{"compound": "Na2O", "space_group": "Pn-3m", "method": "PET-OMat-S (machine-learned potential)", "mean atomic volume [Å³ per atom]": 21.5, "experiment": "Na2O (Fm-3m): volume 14.25 Å³/atom (diffraction)"}
{"compound": "NaCl-type holmium bismuthide", "method": "SevenNet-l3i5 (machine-learned potential)", "remark": "not the ground state", "mean atomic volume [Å³ per atom]": 31.5, "experiment": "volume 30.20 Å³/atom (diffraction)"}
{"compound": "TaNb3C2N2", "space_group": "R-3m", "method": "MACE-MPA-0 (machine-learned potential)", "mean atomic volume [Å³ per atom]": 11.2}
{"compound": "W3MoO12", "space_group": "Cm", "system": "uniaxial strain ε = +1.2% along [100]", "method": "PET-OMat-S (machine-learned potential)", "mean atomic volume [Å³ per atom]": 14.4}
{"compound": "Ga4TeSe3", "space_group": "P3m1", "system": "(0001) in-plane biaxial strain of +2.4%", "method": "PBE+D3(BJ)", "mean atomic volume [Å³ per atom]": 26.5}
{"compound": "silica (SiO2)", "space_group": "C2", "method": "PBE", "mean atomic volume [Å³ per atom]": 17.5, "experiment": "SiO2 (P3221): volume 12.54 Å³/atom (diffraction)"}
{"compound": "hexagonal diamond (carbon)", "method": "r2SCAN+rVV10", "mean atomic volume [Å³ per atom]": 5.7, "experiment": "volume 5.66 Å³/atom (diffraction)"}
{"compound": "TiWSi4", "space_group": "Amm2", "system": "(001) in-plane biaxial strain of -3.6%", "method": "TPSS", "mean atomic volume [Å³ per atom]": 13.4}